First-principles data

When ZnCdPBr (No. 24) is calculated with DD-r²SCANH with spin-orbit coupling, the calculated band-gap energy is 2.73 eV.
We ran HSE06+D3 on Ag2SiTe2Se (No. 36) and found that its calculated band-gap energy is 1.29 eV.
When SnZn11Te8Se4 (No. 1) is calculated with DD-r²SCANH with spin-orbit coupling, the calculated band-gap energy is 1.41 eV.
We ran r2SCAN on Co5Ti (No. 123) and found that its calculated band-gap energy is 0.00 eV.
We ran DD-r²SCANH with spin-orbit coupling on Zn2Mg7As2Te6 (No. 164) and found that its calculated band-gap energy is 1.55 eV.
We ran HSE06 with spin-orbit coupling on HfAg3LiTe4 (No. 215) and found that its calculated band-gap energy is 2.19 eV.
We ran HSE06 on Al3Au2AgO6 (No. 12) and found that its calculated band-gap energy is 2.17 eV.
We ran HSE06 on GeSi2N4 (No. 122) and found that its calculated band-gap energy is 4.86 eV.
When Mo3W10TaAs (No. 156) is calculated with r2SCAN, the calculated band-gap energy is 0.00 eV.
We ran HSE06 on NiPbO3 (No. 62) and found that its calculated band-gap energy is 0.56 eV.
We ran HSE06 on GdLuGaAlO6 (I41/a) and found that its calculated band-gap energy is 5.62 eV.
When Mn5O8 (No. 186) is calculated with r²SCAN+U, the calculated band-gap energy is 0.23 eV.
When TcSn4Ti14CeO40 (No. 2) is calculated with HSE06, the calculated band-gap energy is 2.98 eV.
When Al3BC (No. 73) is calculated with HSE06, the calculated band-gap energy is 0.00 eV.
When Cs12HfSiTe2F16 (Cmmm) is calculated with HSE06, the calculated band-gap energy is 3.41 eV.
When In9RbAs8Te2 (No. 131) is calculated with HSE06, the calculated band-gap energy is 0.47 eV.
We ran HSE06 on SnMgAg2S4 (No. 82) and found that its calculated band-gap energy is 1.93 eV.
When Y7As3Se6 (No. 148) is calculated with r2SCAN, the calculated band-gap energy is 0.73 eV.
When Hg2Ru2Ta3 (No. 139) is calculated with r2SCAN, the calculated band-gap energy is 0.00 eV.
When TeO3 (No. 62) is calculated with HSE06, the calculated band-gap energy is 2.93 eV. Measurements on TeO3 (R-3c) find an optical gap of 3.1 eV (at an unstated temperature, by diffuse reflectance).
We ran r2SCAN on ZnSr2Ge2O7 melilite and found that its calculated band-gap energy is 3.77 eV. As measured, it has a band gap of 4.31 eV (powder, 295 K, diffuse reflectance).
When CaFeTiSb2(PO4)6 (R3) is calculated with r²SCAN+U, the calculated band-gap energy is 0.16 eV.
When MoCd31Te24Se8 (No. 35) is calculated with r²SCAN+rVV10, the calculated band-gap energy is 0.00 eV.
When RhGa13In2O24 (No. 2) is calculated with r²SCANh, the calculated band-gap energy is 2.51 eV.